DFT results

With r2SCAN+rVV10, we obtain for NbBaS3 (P63/mmc, No. 194) a bulk modulus B_0 of 57 GPa.
Calculations on orthorhombic praseodymium orthogallate with a search for hops corrected in HSE06 (with a learned potential, which alone relaxed some or all structures) yield a copper interstitial migration energy along the most favorable pathway (HSE06) of 0.531 eV.
Calculations on a dilute P solute in C40 NbSi2 (P6222) with r²SCAN yield a P solution energy E_sol of -0.45 eV, an E_sol(P) at the solubility limit of 0.46 eV, a P-induced volume change per dopant atom of -1.3 Å3 and a change in heat of solution ΔH_sol on going from the elemental reference to saturation of 0.91 eV.
With r²SCAN, we obtain for Ga2Mg2Se3S2 (P-3m1, No. 164) a net magnetic moment μ of 0.00 μ_B/atom.
With Boltzmann equation in PET-MAD, on a structure that the potential relaxed and DFT didn't, we obtain for GaV5C2 (Immm, No. 71) (temperature: 300) an avg. phonon linewidth/frequency (300 K, BTE, ML potential) of 0.37 %, a relative weight of the Wigner coherence term in κ_lat at 300 K (BTE with an ML interatomic potential) of 0.48 %, a 4ph share of the total scattering rate of heat-carrying phonons at 300 K (phonon BTE with an ML potential) of 5.6 % and a phonon mean free path at 50% cumulative lattice thermal conductivity at 300 K (BTE, machine-learning potential) of 43.3 nm.
With HSE, we obtain for In2Ba3Sb4 (Pnnm, No. 58) a calculated smallest direct gap of 0.47 eV.
Calculations on the (130) facet of Ni6Ca3Sb4As2 (Immm, No. 71) with BEEF-vdW, on RPBE's structures yield an energy of adsorption E_ad of carbon at the BEEF-vdW level of 2.65 eV, an adsorption energy ΔE_ads of CH3 calculated with the BEEF-vdW functional of 0.93 eV and a carbon adsorption energy minus CH3 adsorption energy calculated with the BEEF-vdW functional of 1.72 eV.
Calculations on VY3O6 (R-3, No. 148) with HSE yield a calculated band-gap energy of 3.09 eV.
Calculations on Ga4V2O9 (C2/m) with HSE yield an enthalpy of formation of -2.24 eV/atom.
Calculations on the (001) facet of Cd7Cu16PbSi8Se24S8 (Cm, No. 8) with r²SCAN yield an E_surf of 0.47 J/m².
With r2SCAN+rVV10, we obtain for Ta9Co2S6 (P-62m, No. 189) a maximum local magnetic moment of 0.72 Bohr magnetons, a μ_0M of 0.00 T, a Fermi-level spin polarization magnitude of 0.00 % and an energetic preference for ferromagnetism over the lowest-lying alternative ordering of -14.2 meV per magnetic atom.
Calculations on Ca27SeO53 (I4mm, No. 107) with HSE yield a calculated band gap in the presence of spin-orbit coupling of 3.57 eV.
Calculations on caesium metavanadate (Pbcm, No. 57) with r²SCAN yield a net magnetic moment μ of 0.00 μ_B/atom.
Calculations on Y16Hf15SiO56 (R-3m) with r²SCAN yield a calculated band-gap energy of 3.67 eV.
Calculations on V6GdGe6 (P6/mmm, No. 191) with r²SCAN yield an atomic volume of 15.4 A^3/atom.
With a hydrogen-like model (on r2SCAN's band mass), we obtain for P at an interstitial site (P_i) in Ta2MgN4 (Cmcm, No. 63) (remark: a hydrogen-like estimate) a donor transition level below the conduction band minimum of 0.00 eV and a depth ΔE of the deepest defect level from the closer of E_c and E_v of 0.03 eV.
Calculations on GaZr15Si16 (C2, No. 5) with r²SCAN yield a crystal density of 5.56 g/cc, an energy relative to the most stable decomposition products of 64 meV/atom, a cohesive energy (E_coh) of 5.94 eV/atom and an electronic DOS g(E_F) of 0.27 per eV per atom.
Calculations on wurtzite InN (P63mc) with HSE yield a calculated band-gap energy of 0.67 eV. When it is measured, the band gap is 0.7 eV (approximate).
Calculations on Au7Y3Si4 (C2/m, No. 12) with r²SCAN yield an atomic volume of 18.6 A^3/atom.
Calculations on stannite-type CZGS with a search for surface states (r2SCAN) yield a calculated surface E_g with a semi-local functional of 0.81 eV.
With r²SCAN, we obtain for PdNiGe2 (Pmc21, No. 26) an rms Fermi velocity of 7.00 10⁵ m/s, a plasma frequency along the a axis of 5.13 eV, a b-axis plasma frequency of 4.18 eV and an ω_p,c of 5.20 eV.
With HSE, we obtain for CNSF5 (Pnma, No. 62) a calculated band-gap energy of 7.69 eV.
With r2SCAN+U, we obtain for barium cobalt orthosilicate (P63, No. 173) (remark: the magnetic order is undecided) a net magnetic moment μ of 0.00 μ_B/atom.
With rev-vdW-DF2, we obtain for MoNb3Se8 (Pm, No. 6) a crystal density of 6.52 g/cc, an energy relative to the most stable decomposition products of 9 meV/atom and an electronic DOS g(E_F) of 0.75 per eV per atom.
Calculations on the (011) surface of TiSn3O8 (Immm) with r²SCAN yield an E_surf of 1.31 J/m².
Calculations on InZnPTe (R3m, No. 160) with r2SCAN+rVV10 yield an atomic volume of 26.7 A^3/atom.
With r²SCAN, we obtain for the (111) surface of CaAgF4 (I4/mcm) an E_surf of 0.63 J/m².
Calculations on CuNi2O4 (P-1) with the RPA on formation and cohesion (on r2SCAN's orbitals) yield a formation energy from exact exchange plus RPA correlation (EXX+RPA) of -0.80 eV/atom and an E_coh (RPA) of 3.89 eV/atom.
Calculations on the (131) facet of Tl2Y (Cmmm, No. 65) (slab: large) with BEEF-vdW, on RPBE's structures yield an energy of adsorption E_ad of oxygen at the BEEF-vdW level of -2.67 eV.
Calculations on ordered Cs0.5K0.5ClO4 (R-3m, No. 166) with r²SCAN yield a net magnetic moment μ of 0.00 μ_B/atom.
Calculations on tetragonal CuZr2 with r2SCAN+rVV10 yield an atomic volume of 19.1 A^3/atom. Measurements on it find a volume of 19.33 Å³/atom (diffraction).
Calculations on monoclinic IrSrO3 with r²SCAN yield an atomic volume of 12.7 A^3/atom.